First-principles data

Task: estimate the PET-MAD-S 1.6 (machine-learned potential) result for BaMgAg2In2 in P-3m1 (remark: without LO-TO splitting).
Answer: highest phonon wavenumber at q = 0 (without LO–TO splitting) 176 cm-1

Task: estimate the PET-MAD-S 1.6 (machine-learned potential) result for Cd4HgS4Te in I-4m2 (remark: without LO-TO splitting).
Answer: highest phonon wavenumber at q = 0 (without LO–TO splitting) 270 cm-1

Q: What does GAM give for GaAs (gallium(III) arsenide) in I4mm (remark: without LO-TO splitting)?
A: The highest phonon wavenumber at q = 0 (without LO–TO splitting) is 214 cm-1.
In the lab, GaAs (F-43m) shows a highest zone-centre phonon of 269.1 cm⁻¹ (polycrystal, 295 K, micro-Raman).

Q: What does PBEsol give for Cr2CuRuNi2Ga2 in C222 (remark: not the ground state; without LO-TO splitting)?
A: The highest phonon wavenumber at q = 0 (without LO–TO splitting) is 285 cm-1.

Task: estimate the PBEsol result for Hf3CO2 in Immm (-2% (001) biaxial strain) (remark: without LO-TO splitting).
Answer: highest phonon wavenumber at q = 0 (without LO–TO splitting) 719 cm-1

Task: estimate the optPBE-vdW result for SrMg2H6 in P-31m (under biaxial strain of -2.25% in the (11-20) plane, other dimensions fixed) (remark: without LO-TO splitting).
Answer: highest phonon wavenumber at q = 0 (without LO–TO splitting) 1384 cm-1

Q: What does r2SCAN give for Ag3BiTe4 in I4/mmm (remark: without LO-TO splitting)?
A: The highest phonon wavenumber at q = 0 (without LO–TO splitting) is 123 cm-1.

Q: What does PET-MAD-S 1.6+D3(BJ) (machine-learned potential) give for WMo2S2Se4 in Cm (remark: without LO-TO splitting)?
A: The highest phonon wavenumber at q = 0 (without LO–TO splitting) is 402 cm-1.